Simulation summary

compound  symmetry  system  theory  remark  result  experimental value
RuSi2  Fm-3m  -  PBE  -  average volume per atom 15.4 A^3/atom  -
PdTiMoSe6  -  free-standing 2D crystal, -1.2% equibiaxial in-plane strain  PBE  -  average distance from each atom to its closest neighbor 2.520 angstrom; vertical height h between the lowest and highest atoms 3.937 angstrom; distance from palladium to the closest atom in its first coordination shell 2.459 angstrom; distance from Pd to its farthest first-shell neighbor 2.484 angstrom  -
C54 TiSi2  Fddd  +0.5% biaxial strain in the (001) plane  PBE  -  distance from Si to its farthest first-shell neighbor 2.817 angstrom; ε_zz (z normal to the (001) plane) -0.124 %  -
Pb3HfNb2O9  Cmmm  -  PBEsol  -  average volume per atom 13.4 A^3/atom  -
tantalum(IV) telluride (TaTe2)  R-3m, No. 166  -  LDA  -  mean density of states in a window of roughly ±0.2 eV centred on E_F 0.651 states/eV per atom; mean Fermi speed 4.930 10⁵ m/s  -
Ti8Si5Ge3  C2/m, No. 12  -  MACE-MPA-0 (machine-learned potential)  doubtful  formation energy from the elements -0.50 eV/atom  -
MgRuAs2  R3m, No. 160  -  r2SCAN+rVV10  -  theoretical electronic band gap 0.00 eV  -
Zn4SSeTe2  P4/mmm, No. 123  -  PBE  -  mean density of states in a window of roughly ±0.2 eV centred on E_F 0.325 states/eV per atom  -
Ti3Nb2N5  R-3m  -  PBEsol  -  average volume per atom 9.8 A^3/atom  -
Ag3Cu3Sn2  Pmm2, No. 25  +0.75% isotropic strain within the (001) plane  LDA  -  mean density of states in a window of roughly ±0.2 eV centred on E_F 0.258 states/eV per atom  -
ZrScInC  P-6m2, No. 187  -  r2SCAN  -  unit-cell parameter a 3.362 angstrom; length of lattice vector c 15.11 angstrom; density 5.908 g/cc; average distance from each atom to its closest neighbor 2.519 angstrom; distance from scandium to the closest atom in its first coordination shell 2.337 angstrom; distance from Sc to its farthest first-shell neighbor 2.337 angstrom  -
calcium zirconium trioxide (CaZrO3)  P3m1, No. 156  +1% isotropic strain within the (0001) plane  LDA  -  unit-cell parameter a 3.561 angstrom; length of lattice vector c 5.534 angstrom; density 4.900 g/cc; average distance from each atom to its closest neighbor 2.127 angstrom; distance from oxygen to the closest atom in its first coordination shell 1.972 angstrom; distance from O to its farthest first-shell neighbor 2.581 angstrom  unstrained CaZrO3 (perovskite type, Pnma): density = 4.621 g/cm³ (X-ray cell volume)
TaVP2  P4/mmm, No. 123  -  PET-OMat-S (machine-learned potential)  not the ground state  B_0 167 GPa  -
LuScSi2O7  C2, No. 5  -  PBE  -  frequency of the lowest Γ-point optical mode (negative values denote imaginary frequencies) 113.4 1/cm  -
Ni2CuSn  F-43m  at 2 GPa  PBEsol  -  average volume per atom 12.9 A^3/atom  Ni2CuSn (Fm-3m) at ambient pressure: volume = 13.05 Å³/atom (diffraction)
CuAu-type MgIn  -  +2% isotropic strain within the (110) plane  AM05  without LO-TO splitting  top zone-centre optical mode 204 1/cm  -
Zr2AsN2  I4/mmm, No. 139  external pressure of 2 GPa  LDA  -  mean density of states in a window of roughly ±0.2 eV centred on E_F 0.342 states/eV per atom  -
VFe2Be  Fm-3m, No. 225  using the VFe2Al cell parameters  PBEsol  -  mean density of states in a window of roughly ±0.2 eV centred on E_F 0.826 states/eV per atom; mean Fermi speed 2.142 10⁵ m/s; degree of spin polarisation around E_F -80.57 %; largest local magnetic moment (spin contribution) 0.687 μB; isotropically averaged Drude plasma energy 3.396 eV; ρ_0λ averaged over transport directions 10.59 10⁻¹⁶ Ω m²  -
Mn2PtPdNi4  Pmmm, No. 47  -  r2SCAN  -  magnetic moment 1.35 Bohr magnetons per atom  -
InGaPAs  Pm, No. 6  +2.4% isotropic strain within the (100) plane  LDA  -  average volume per atom 23.8 A^3/atom  -
Pb2SbNbTe6  P-3m1, No. 164  using the Ba2SbNbTe6 cell parameters  PBEsol  -  mean density of states in a window of roughly ±0.2 eV centred on E_F 0.600 states/eV per atom  -
CuIn4  Ccce, No. 68  -  PBE  -  formation energy from the elements 0.02 eV/atom  -
LiAg2  P-62m, No. 189  -  LDA  doubtful: the k-mesh, or the interpolation on it, may be too coarse  mean density of states in a window of roughly ±0.2 eV centred on E_F 0.248 states/eV per atom  -
K2TaNbS6  P4/mmm  -  SevenNet-l3i5 (machine-learned potential)  -  average volume per atom 23.1 A^3/atom  -